RbH (space group P63/mmc); SevenNet-l3i5 (machine-learned potential); atomic volume: 27 Å3/atom; vs experiment: RbH (Fm-3m): volume = 27.35 Å³/atom (298 K, diffraction)
CaInFeF6 (space group P312); SevenNet-l3i5 (machine-learned potential); Hill shear modulus: 9.23 GPa; Hill-averaged Young's modulus: 24.85 GPa; C11: 57.21 GPa; C12: 37.38 GPa; C13: 16.02 GPa; C33: 24.96 GPa
Ba4SiGeO8 (space group Pmn21, orthorhombic); DFT (PBEsol); relative permittivity εr (electronic contribution, averaged over directions): 3.733; orientationally averaged refractive index in the long-wavelength limit: 1.932
PtCd5 (space group P-62m); PET-OMat-S (machine-learned potential); C44: 22.98 GPa; νH: 0.378; polycrystalline P-wave velocity: 3.136 km s⁻¹; transverse acoustic velocity vT in polycrystalline form: 1.390 km s⁻¹; θD from elastic constants: 171.9 K
CdMnTe2 (space group Pmm2); DFT (r2SCAN) (remark: not the ground state); max. atomic spin moment ms: 4.606 Bohr magnetons
KNa2PO3S (space group Cm, monoclinic), -0.5% biaxial strain parallel to (001); DFT (PBEsol) (remark: without LO-TO splitting); highest-frequency Γ mode without LO–TO splitting: 1029 cm⁻¹
ZnCd2Se3 (space group Cc); DFT (r2SCAN) (remark: doubtful); relative permittivity εr (electronic contribution, averaged over directions): 6.553; orientationally averaged refractive index in the long-wavelength limit: 2.560
Li3CeBi2 (space group P-3m1), +0.75% biaxial strain in the (10-10) plane; HISS; magnetic moment per atom: 0.2 μ_B/atom
KInH2 (space group Cmcm, orthorhombic); hybrid DFT (HSE06) (remark: doubtful: two programs disagree under PBEsol); mass density: 2.923 g/cc; mean distance to the closest neighbouring atom: 2.081 angstrom; lattice parameter a: 5.592 angstrom
Ga7P2AsSb4 (space group R3m, rhombohedral); DFT (r2SCAN); atomic volume: 25 Å3/atom
V6Mo3MnCr2 (space group Cmmm, orthorhombic), +1.2% [010] uniaxial strain; DFT (PBEsol); atomic volume: 13 Å3/atom
W2RuNi (space group Pmm2), +1% uniaxial strain along [001]; AM05; atomic volume: 14 Å3/atom